| compound | space group | system | functional | cell volume per atom [A^3/atom] | expt. |
|---|---|---|---|---|---|
| ordered LiCl$_{0.75}$Br$_{0.25}$ | Pm$\bar{3}$m | - | BEEF-vdW | 18.0 | - |
| ordered Cd$_{0.75}$Zn$_{0.25}$S$_{0.25}$Te$_{0.75}$ | R3m | biaxial ε$_{∥}$ = +3%, (11$\bar{2}$0) plane | HSE06 | 32.3 | - |
| LiMgCuSn | F$\bar{4}$3m | - | LDA | 15.6 | - |
| Nb$_{2}$VMn$_{3}$ | P4/mmm | biaxial ε$_{∥}$ = +2%, (110) plane | r2SCAN+rVV10 | 13.6 | - |
| In$_{4}$NP$_{2}$As | R3m | under 8 GPa pressure | PET-MAD-S 1.6 (machine-learned potential) | 21.5 | - |
| B$_{4}$PAsSb$_{2}$ | R3m | -0.5% [11$\bar{2}$0] uniaxial strain | PET-OMAD-S+D3(BJ) (machine-learned potential) | 14.7 | - |
| Mg$_{2}$NiCu | Fm$\bar{3}$m | - | r2SCAN | 14.4 | - |
| ordered InP$_{0.5}$As$_{0.5}$ | R3m | biaxial ε$_{∥}$ = +3%, (0001) plane | MS1 | 28.5 | - |
| Nb$_{2}$W$_{3}$C$_{2}$N$_{3}$ | P3m1 | - | r2SCAN+SOC | 10.6 | - |
| Mg$_{3}$Al$_{3}$Sb$_{3}$SO$_{2}$ | Cm | - | PBEsol | 22.0 | - |
| SnI$_{3}$ | C2/m | - | r2SCAN+D3(BJ) | 48.8 | - |
| BaLa$_{2}$TiO$_{6}$ | C2/m | - | r2SCAN | 15.5 | - |
| Hf4AsN2S | P-6m2 | - | PET-OMat-S (machine-learned potential) | 14.9 | - |
| zinc germanium arsenide | C2 | - | optB88-vdW | 24.1 | ZnGeAs2 (I-42d): volume = 22.40 Å³/atom (diffraction) |
| B2 PdIn | - | +2.25% [111] uniaxial strain | LDA+SOC | 16.7 | - |
| ordered In$_{0.8}$Ga$_{0.2}$P$_{0.2}$As$_{0.8}$ | R3m | biaxial ε$_{∥}$ = +1.5%, (0001) plane | PBEsol | 27.1 | - |